Simulation summary

crystal, space group, method, remark, maximum zone-center phonon frequency (no LO-TO splitting) [cm-1], lab value
NaGdO2, I41/amd, r2SCAN meta-GGA, without LO-TO splitting, 405, -
Na10EuSn12, I-43m, r2SCAN meta-GGA, without LO-TO splitting, 171, -
NH4NaMnP2O7·3H2O, Cc, r2SCAN+U, without LO-TO splitting, 3611, -
Sr2Pt3O9, I23, r2SCAN meta-GGA, without LO-TO splitting, 669, -
lautite (CuAsS), Pnma, r2SCAN meta-GGA, without LO-TO splitting, 370, -
MnFe2F6, P42/mnm, r2SCAN+U, without LO-TO splitting, 494, -
pseudowollastonite-type strontium metasilicate, -, r2SCAN meta-GGA, without LO-TO splitting, 1148, -
InTiF5, Immm, r2SCAN+U, has imaginary modes; without LO-TO splitting, 597, -
Ga2S3, R-3m, r2SCAN+rVV10, has imaginary modes; without LO-TO splitting, 347, "Ga2S3 (Cc): highest zone-centre phonon = 411 cm⁻¹ (powder, infrared spectroscopy)"
Si2(CN2)N2, Aea2, r2SCAN meta-GGA, has imaginary modes; without LO-TO splitting, 2334, -
CoMnAlO4, P4122, r2SCAN+U, without LO-TO splitting, 714, -
BiGaO3, Pcca, r2SCAN meta-GGA, without LO-TO splitting, 738, -